post-perovskite calcium ruthenium trioxide by r²SCAN → density 5.645 g/cm³, mean distance to the nearest neighbour 2.058 Å, lattice constant a 3.153 Å, lattice constant b 9.701 Å, lattice constant c 7.277 Å, mean distance from the Ru site to its 6 nearest neighbours 1.999 Å [expt.: a = 3.114, b = 9.826, c = 7.297 Å (300 K, powder X-ray diffraction, on the paper's own axes)]
BaZn$_{2}$Pb$_{3}$S$_{6}$ (C2/m) by r²SCAN → density 5.868 g/cm³, mean distance to the nearest neighbour 2.583 Å, lattice constant a 7.324 Å, lattice constant b 12.40 Å, lattice constant c 6.981 Å, β of the conventional cell 105.0 °
LaMg (Imma) by r²SCAN → density 4.396 g/cm³, mean distance to the nearest neighbour 3.221 Å, lattice constant a 3.881 Å, lattice constant b 5.667 Å, lattice constant c 11.21 Å, mean distance from the Mg site to its 2 nearest neighbours 2.990 Å
SiGe$_{2}$P$_{4}$ (Fd-3m) by r²SCAN → density 3.818 g/cm³, mean distance to the nearest neighbour 2.341 Å, lattice constant a 10.11 Å, mean distance from Ge to its 4 nearest neighbours 2.472 Å, mean distance from Si to its 4 nearest neighbours 2.289 Å
Ga$_{2}$AlN$_{2}$As (P3m1) by r²SCAN → density 5.210 g/cm³, mean distance to the nearest neighbour 2.020 Å, lattice constant a 3.405 Å, lattice constant c 17.10 Å, mean distance from the As site to its 4 nearest neighbours 2.348 Å
ordered TiS0.5Se0.5Te (No. 160) by rVV10 → density 5.171 g/cm³, mean distance to the nearest neighbour 2.623 Å, lattice constant a 3.621 Å, lattice constant c 39.20 Å, mean distance from the Ti site to its 6 nearest neighbours 2.681 Å
ScAl$_{2}$N$_{3}$ (Immm) by PBEsol → density 4.183 g/cm³, mean distance to the nearest neighbour 2.043 Å, lattice constant a 2.953 Å, lattice constant b 4.281 Å, lattice constant c 8.852 Å, mean distance from the Al site to its 6 nearest neighbours 2.081 Å
Zn$_{3}$Mg$_{3}$Se$_{5}$Te (P3m1) by r²SCAN → density 4.293 g/cm³, mean distance to the nearest neighbour 2.518 Å, lattice constant a 4.151 Å, lattice constant c 20.52 Å, mean distance from the Mg site to its 4 nearest neighbours 2.593 Å
NiPt3As8 (R-3) by r²SCAN → density 9.790 g/cm³, mean distance to the nearest neighbour 2.432 Å, lattice constant a 8.420 Å, lattice constant c 10.30 Å, mean distance from Pt to its 6 nearest neighbours 2.504 Å, mean distance from Ni to its 6 nearest neighbours 2.421 Å
KCuAl$_{2}$Se$_{4}$ (I-4) by HSE06 → density 3.816 g/cm³, mean distance to the nearest neighbour 2.500 Å, lattice constant a 6.412 Å, lattice constant c 10.00 Å, mean distance from the K site to its 4 nearest neighbours 3.038 Å
AgAlSeS (I2$_{1}$2$_{1}$2$_{1}$) by HSE06 → density 4.433 g/cm³, mean distance to the nearest neighbour 2.380 Å, lattice constant a 5.798 Å, lattice constant b 5.955 Å, lattice constant c 10.67 Å, mean distance from Se to its 4 nearest neighbours 2.528 Å
YSnAs2 (yttrium tin arsenide) (P4/mmm) by r²SCAN → density 6.012 g/cm³, mean distance to the nearest neighbour 2.889 Å, mean distance from Sn to its 6 nearest neighbours 2.912 Å, mean distance from Y to its 6 nearest neighbours 2.912 Å